| Formula | Space group | System | Theory | Volume [Å³/atom] | lab value |
|---|---|---|---|---|---|
| chalcopyrite ZnGeAs2 | I-42d | - | DFT (PBE) | 23.5 | volume 22.40 Å³/atom (diffraction) |
| LuScP₂O₈ | I4̄m2, #119 | - | AM05 | 11.0 | - |
| YScGaN₃ | P3m1, #156 | under biaxial strain of -0.75% in the (0001) plane | PET-MAD-S 1.6 (machine-learned potential) | 11.6 | - |
| zinc-blende mercury selenide | - | - | DFT (PBEsol) | 29.0 | volume 28.07 Å³/atom (diffraction) |
| SrCd₂Ge₂ | I4/mmm, #139 | - | DFT-LDA | 22.3 | volume 24.18 Å³/atom (diffraction) |
| Cu₃ScGa₂O₆ | C2/m, #12 | - | DFT (PBEsol) | 11.5 | - |
| NaCl-type calcium selenide | - | under biaxial strain of -3% in the (001) plane | PET-MAD-S 1.6 (machine-learned potential) | 25.0 | - |
| shandite-type Ni3Sn2S2 | R-3m | +2.4% uniaxial strain along [0001] | DFT (PBEsol) | 15.9 | unstrained Ni3Sn2S2 (R-3m): volume 16.25 Å³/atom (diffraction) |
| lutetium arsenate (LuAsO₄) | I4₁/amd, #141 | - | DFT-LDA | 12.3 | volume 12.53 Å³/atom (diffraction) |
| L12 YPt3 | Pm-3m | - | r2SCAN meta-GGA | 17.2 | volume 16.93 Å³/atom (diffraction) |
| cubic niobium carbide | - | +1.5% uniaxial deformation along [001] | r2SCAN meta-GGA | 11.4 | unstrained NbC (Fm-3m): volume 11.16 Å³/atom (diffraction) |
| cuprous oxide (Cu₂O) | Pn3̄m, #224 | at a pressure of 5 GPa | r2SCAN meta-GGA | 12.4 | Cu2O (Pn-3m) at ambient pressure: volume 12.96 Å³/atom (diffraction) |
| cubic rubidium telluride | - | - | DFT (PBE) | 53.7 | - |
| face-centered cubic palladium | - | - | DFT (PBE) | 15.3 | volume 14.75 Å³/atom (diffraction) |
| GaAl₃As₄ | P3m1, #156 | - | PET-OMat-S (machine-learned potential) | 23.6 | - |
| InBNP | R3m, #160 | - | DFT-LDA | 13.4 | - |
| MgCdSe₂ | P3m1, #156 | - | MS2 | 27.4 | - |
| B1 lithium fluoride | - | - | DFT (PBEsol) | 8.0 | volume 8.17 Å³/atom (diffraction) |
| SrGaGeH | P3m1, #156 | under biaxial strain of +3% in the (0001) plane | DFT (PBEsol) | 19.3 | - |
| B₂AsSb | P4̄m2, #115 | under biaxial strain of -1.5% in the (001) plane | DFT-LDA | 14.9 | - |
| cubic Laves phase LaNi₂ | - | - | DFT-LDA | 15.3 | volume 16.56 Å³/atom (diffraction) |
| TaNbAl6 | Cmmm | - | r2SCAN meta-GGA | 15.7 | - |
| gold (Au) | Fm3̄m, #225 | at a pressure of 3 GPa | EAM (force field) | 16.7 | Au (Fm-3m) at ambient pressure: volume 16.96 Å³/atom (diffraction) |
| wurtzite SiGe | P63mc | +1.2% biaxial strain in the (0001) plane | DFT (PBE) | 22.6 | - |